Computed values

Task: estimate the GGA-PBEsol result for Cs<sub>2</sub>O<sub>8</sub>IBr (I-4m2).
Answer: volume 21.0 Å³ per atom

Q: What does GGA-PBEsol give for TbPo (Fm-3m)?
A: The volume is 31.7 Å³ per atom.
Measurements on it find a volume of 30.58 Å³/atom (diffraction).

Q: What does PET-OMAD-S (machine-learned potential) give for Al<sub>3</sub>GaN<sub>2</sub>P<sub>2</sub> (P3m1)?
A: The volume is 15.2 Å³ per atom.

Task: estimate the HSE result for Al<sub>3</sub>B<sub>2</sub>As<sub>5</sub> (Imm2).
Answer: volume 18.9 Å³ per atom

Task: estimate the r²SCAN result for the Ru-Al-Ga compound Ru<sub>12</sub>AlGa<sub>2</sub> (I4/m).
Answer: volume 13.7 Å³ per atom

Task: estimate the GGA-PBEsol result for TiHfU<sub>2</sub>Cs<sub>2</sub>Te<sub>10</sub> (P2/m).
Answer: volume 32.4 Å³ per atom

Task: estimate the MEAM (force field) result for the Mo-Pt compound Mo<sub>5</sub>Pt<sub>4</sub> (I4/mmm).
Answer: volume 15.0 Å³ per atom

Q: What does r²SCAN give for CaFe<sub>2</sub>Si<sub>2</sub> (calcium iron silicide) (Fmmm) (remark: doubtful)?
A: The volume is 15.6 Å³ per atom.

Q: What does r²SCAN+D3(BJ)-ATM give for Cu5P2 (Ibam)?
A: The volume is 12.2 Å³ per atom.

Q: What does GGA-PBEsol give for SnGe<sub>3</sub>STe<sub>3</sub> (Pm)?
A: The volume is 26.0 Å³ per atom.

Task: estimate the PET-MAD-S 1.6 (machine-learned potential) result for Ba2CN2BrI (P1).
Answer: volume 29.1 Å³ per atom

Q: What does HSE give for Sc<sub>3</sub>Y<sub>3</sub>AsS<sub>5</sub> (Cm)?
A: The volume is 19.7 Å³ per atom.

Task: estimate the PET-MAD-S 1.6 (machine-learned potential) result for In<sub>2</sub>Cd<sub>2</sub>AgNaS<sub>6</sub> (Pm).
Answer: volume 25.6 Å³ per atom

Q: What does PET-OMat-S (machine-learned potential) give for the Ce-Y-Ag-In compound CeYAg<sub>4</sub>In<sub>2</sub> (P4/mmm)?
A: The volume is 22.1 Å³ per atom.

Q: What does SOGGA give for Hg<sub>2</sub>NCl (P6<sub>3</sub>/mmc)?
A: The volume is 26.2 Å³ per atom.

Q: What does r²SCAN give for Cu2HgSiS2Se2 (P1)?
A: The volume is 20.8 Å³ per atom.

Task: estimate the SevenNet-l3i5 (machine-learned potential) result for the Co-Rh-Pt-Al compound Co<sub>3</sub>RhPt<sub>2</sub>Al<sub>8</sub> (Cm).
Answer: volume 14.0 Å³ per atom

Task: estimate the MACE-MPA-0 (machine-learned potential) result for Ta2MoMnRu2 (I4mm).
Answer: volume 15.1 Å³ per atom

Q: What does GGA-PBEsol give for Cs<sub>2</sub>PdTe<sub>2</sub> (cesium palladium telluride) (Immm)?
A: The volume is 37.1 Å³ per atom.

Q: What does r²SCAN give for Al<sub>2</sub>MgGeN<sub>4</sub> (Amm2)?
A: The volume is 11.1 Å³ per atom.

Q: What does PET-MAD-S 1.6 (machine-learned potential) give for AgZnGa (P3m1)?
A: The volume is 16.2 Å³ per atom.

Task: estimate the SevenNet-0 (machine-learned potential) result for CuSr<sub>2</sub>O<sub>2</sub>ClI (I4mm).
Answer: volume 21.6 Å³ per atom

Q: What does r²SCAN give for CdZnS<sub>2</sub> (cadmium zinc sulfide) (Pmn2<sub>1</sub>)?
A: The volume is 22.3 Å³ per atom.

Q: What does MS-B86bl give for rock-salt TaC (Fm-3m)?
A: The volume is 11.1 Å³ per atom.
As measured, it has a volume of 11.04 Å³/atom (diffraction).

Task: estimate the GGA-PBEsol result for the Ir-Al compound Ir<sub>5</sub>Al<sub>6</sub> (Immm).
Answer: volume 14.2 Å³ per atom

Task: estimate the HSEsol result for Ni<sub>5</sub>SiAs (P4/mmm).
Answer: volume 11.2 Å³ per atom

Q: What does r²SCAN give for SrHOI (P63mc)?
A: The volume is 22.8 Å³ per atom.

Q: What does GGA-PBEsol give for the Ni-Pd-Cu compound Ni<sub>3</sub>PdCu (Cmcm)?
A: The volume is 11.5 Å³ per atom.

Task: estimate the MACE-MPA-0 (machine-learned potential) result for NbCrC2 (P4/mmm).
Answer: volume 10.1 Å³ per atom

Q: What does r²SCAN give for the Hf-Co-Zn compound Hf<sub>2</sub>Co<sub>2</sub>Zn (Immm)?
A: The volume is 15.2 Å³ per atom.

Task: estimate the PET-MAD-S 1.6 (machine-learned potential) result for BaN<sub>3</sub>Cl (P2<sub>1</sub>/m).
Answer: volume 19.4 Å³ per atom

Q: What does MACE-MPA-0 (machine-learned potential) give for the Co-Cu-Al compound CoCu<sub>3</sub>Al<sub>4</sub> (P4/mmm)?
A: The volume is 12.7 Å³ per atom.